Calculated properties

gallium monophosphide, interstitial Ag diffusion, zinc-blende, +1 charge state
functional: RPA+ on HSE06's orbitals
Em (3D): 0.37 eV

MAX-phase GaTi2N, (10-11) face, terminated by N over Ga
functional: r2SCAN
work function: 4.34 eV

Ba3Dy4O9 (space group R32), O vacancy, site 9d at 0.56 0 0, in the growth that favours it most
functional: r²SCAN with HSE06 band edges
remark: further charges may be stable; The perfect crystal gains by a distortion that a defect or a carrier set off in another calculation, so it is probably unstable at 0 K, and these numbers are for the undistorted form
defect formation energy with EF halfway between the VBM and CBM: -1.09 eV

SrNiRuO6 (space group C2), (11-1) surface, ending in 1.5 O (out of 2 O) over Ru, from the bulk band edges
functional: HSE06
E_vac − E_VBM: 6.62 eV

antifluorite dilithium selenide (space group Fm-3m, no. 225), (331) face, terminated by Li over Se, from the bulk band edges
functional: HSE06
E_vac − E_VBM: 5.60 eV

rhombohedral germanium monophosphide (space group R-3m, no. 166)
functional: r²SCAN+rVV10
heat of formation: 0.00 eV/atom
lab value: GeP (C2/m): formation enthalpy -25.12 kJ/mol (298 K, dissociation pressure)

M'-type yttrium orthotantalate, (11-1) face, terminated by O over 2 O
functional: r2SCAN
occupied surface-state energy referenced to the valence band top: 0.26 eV
tensile surface stress τ averaged over in-plane directions: 2.5 N/m

tetragonal AlZn2CuS4 (space group I-42m, no. 121), neutral S monovacancy (VS), S-rich
functional: r2SCAN
energy of formation: 3.88 eV

monoclinic diselenium pentoxide (space group P2_1/c, no. 14), (10-1) face, terminated by a half layer of O over O, O, SeO, a half layer of O and Se
functional: r²SCAN+rVV10
perpendicular relaxation of the outermost oxygen atoms away from the slab's central plane: -0.12 Å

Ru0.5Cr0.5O2 (space group P4_2/mnm, no. 136), random substitutional alloy
functional: r²SCAN+U
mean nearest-neighbour Cr–O distance: 1.94 Å
mean nearest-neighbour Ru–O distance: 1.95 Å

MoS2, Pd migration by the interstitial mechanism, bulk 2H, charge 0
functional: CCSD(T) embedded in RPA+
remark: The program warned of gap_may_close; The region's orbitals weren't clearly set apart from the rest in both structures, so the two regions may not be alike; The program warned of embedding_orbital_count_uncertain and gap_may_close; this method missed its lab check
(0 0 1) in-plane migration barrier: 0.73 eV

cubic Re3Cs3S4I4 (space group Fm-3m, no. 225), neutral I monovacancy (VI), site 24e at 0.29 0 0, I-rich
functional: r²SCAN+rVV10
defect formation energy without geometry optimisation: 2.47 eV
ΔM_net: 1 Bohr magnetons

CaAlTaO5 (space group C2/c), W on Ta's site
functional: HSE06
donor level (1+/0) above Ev: 3.73 eV
donor level (1+/0) below Ec: 1.82 eV
acceptor level (0/1-) above Ev: 4.47 eV
acceptor level (0/1-) below Ec: 1.07 eV
double acceptor level (1-/2-) above Ev: 5.29 eV
double acceptor level (1-/2-) below Ec: 0.26 eV

β-Ga2O3 (space group C2/m), Be on Ga's site next to Mg on Ga's site
functional: HSE06
remark: shallow levels aren't counted
minimum stable charge: -2 e

KZn(HPO4)(H2PO4)·H2O (space group P-1), (110) surface, ending in H (out of HO) over H (out of HO), O (out of HO), K, O (out of HO) and H2PO
functional: r2SCAN
surface energy: 0.29 J/m2

zincblende magnesium telluride, Cu-on-Mg substitution (CuMg)
functional: r²SCAN+rVV10 with HSE06 band edges
donor level (1+/0) above Ev: 0.21 eV
donor level (1+/0) below Ec: 3.12 eV
acceptor level (0/1-) above Ev: 1.09 eV
acceptor level (0/1-) below Ec: 2.24 eV

tetragonal Bi2OS2 (space group P4/nmm, no. 129), O vacancy hopping, ion charge: -2, path: the easiest
functional: HSE06 on a learned potential's paths
diffusion barrier: 0.46 eV

kappa-aluminium oxide, S-on-O substitution (SO), site 4a at 0.02 0.82 0.13
functional: r²SCAN with HSE06 band edges
remark: further charges may be stable
zero-phonon line for electron capture in charge state +1: 5.15 eV
Franck-Condon shift dFC for capture of an electron by a center of charge +1: 1.46 eV
average vibrational quantum for electron capture by a centre of charge +1: 71 meV
Huang–Rhys factor (lower bound) for electron capture in the +1 charge state: 20.6
classical barrier height Eb for radiationless electron capture at defect charge +1: 2.33 eV
PL band maximum ħω_max for radiative capture of a CBM electron in charge state +1: 3.69 eV

YSc2In3Se6 (space group C2/m), Zr on Y's site, in the growth that favours it most
functional: r²SCAN+rVV10 with HSE06 band edges
formation energy (charge +1, Fermi level at VBM): 0.22 eV
formation energy (charge 0, Fermi level at VBM): 0.48 eV
formation energy (charge -1, Fermi level at VBM): 0.96 eV
formation energy (charge -2, Fermi level at VBM): 1.88 eV

3R-WS2 (space group R3m), interstitial S, in the growth that favours it most
functional: r²SCAN+rVV10 with HSE06 band edges
defect formation energy with EF halfway between the VBM and CBM: 3.43 eV

MgGa2V3O8 (space group C2/m), (100) surface, ending in Ga over V2O4, from the bulk band edges
functional: HSE06
E_vac − E_VBM: 4.78 eV

monoclinic InTm2Na3Se6 (space group C2/m, no. 12), F-on-Se substitution (FSe), site 8j at 0.24 0.34 0.73
functional: r²SCAN+rVV10 with HSE06 band edges
unpaired electron count at charge +1: 0.00
unpaired electron count at charge 0: 1
unpaired electron count at charge -1: 0.00

zinc-blende CdTe (space group F-43m), interstitial Cu
functional: HSE06
donor level (1+/0) above Ev: 1.56 eV
donor level (1+/0) below Ec: 0.01 eV

3C-SiC (space group F-43m), Rh on Si's site
functional: r²SCAN with HSE06 band edges
remark: further charges may be stable
emission FWHM at 300 K for hole capture in charge state 0: 0.37 eV